DFT results

Calculations on ordered MgAs₀.₇₅P₁.₂₅ (P1) with MACE-MPA-0 (machine-learned potential) yield a polycrystalline shear wave velocity of 2.465 km/s and a θD^el of 283.9 K.

Calculations on a (110) slab of AlCuCoIr (F4̄3m) (slab thickness = 6.2 Å) with r²SCAN yield a surface formation energy of 1.97 J/m2.

With r²SCAN, we obtain for RhIrFeSc (F4̄3m) a density of states within about 0.4 eV of the Fermi energy of 0.639 states/eV per atom, a spin polarization near the Fermi level of -56.74 % and a largest on-site spin moment of 3.487 μ_B.

With optB86b-vdW, we obtain for ε-Ti2N (P42/mnm) a density of states within about 0.4 eV of the Fermi energy of 0.523 states/eV per atom.

Calculations on Sn₂ScGe (Cmcm) with WC (remark: doubtful: it includes the strain energy of another functional's geometry) yield a formation energy from the elements of -0.32 eV atom⁻¹.

Calculations on Ni3Sn-type InTi₃ with DFT-LDA yield a density of states within about 0.4 eV of the Fermi energy of 1.324 states/eV per atom.

Calculations on a neutral S antisite on the Sn site (site 3 of 4) in SnSSe (P3m1) (supercell of 36 atoms) with HSE06+D3(BJ) yield a calculated maximum gap around the Fermi energy of 1.366 eV and a calculated HOMO-LUMO energy gap ΔEHL of 1.366 eV. Experiment gives SnSSe (alloy, P-3m1) a band gap of 1.59 eV (nanostructure, diffuse reflectance).

With HSE, we obtain for Pb2Cd2Sn4Te7S (Cm) a calculated energy gap of 0.00 eV.